Simulation summary

Crystal; Space group; System; Functional; Result; expt.
trigonal W3SnS5Se3; P3m1, #156; uniaxial strain ∥ [11-20]: -4.5%; PBE+D3(BJ); "a 3.253 Å; unit-cell edge length c 25.43 Å; crystal density 7.834 g cm⁻³; mean nearest-neighbour (NN) spacing 2.484 Å; minimum first-shell coordination distance d_min of W 2.406 Å; longest center-to-vertex distance in the W coordination polyhedron 2.545 Å"; -
ScAlN2; P3m1; -1.5% biaxial strain in the (0001) plane; DFT-PBEsol; calculated VBM–CBM gap 3.0 eV; -
NiAs-type molybdenum mononitride; P63/mmc, #194; uniaxial strain ∥ [0001]: +2.25%; SevenNet-l3i5 (machine-learned potential); "ΔE vs. the undeformed cell 8.629 meV atom⁻¹; uniaxial tensile stress (negative in compression) 12.23 GPa"; -
trigonal ordered Sn1.5Si0.5C; P3m1, #156; at a pressure of 2 GPa; rVV10; atomic volume 19 Å³/atom; -
rhombohedral CaSnO3 (calcium metastannate); R-3, #148; uniaxial strain ∥ [0001]: -0.5%; MS2; calculated VBM–CBM gap 3.4 eV; unstrained CaSnO3 (R-3): band gap 4.4 eV (powder, optical absorption)
rhombohedral PtNi4; R-3m, #166; (0001) biaxial strain, ε = +1%; DFT-PBE; (0001) out-of-plane strain -0.674 %; -
CoPt; Pm-3m; -; PET-OMat-S (machine-learned potential); ΔHf 0.1 eV/atom; CoPt (P4/mmm): formation enthalpy -26.8 kJ/mol, or -0.139 eV/atom (ordered)
PbSiC2; P3m1; -; PET-MAD-S 1.6 (machine-learned potential); atomic volume 14 Å³/atom; -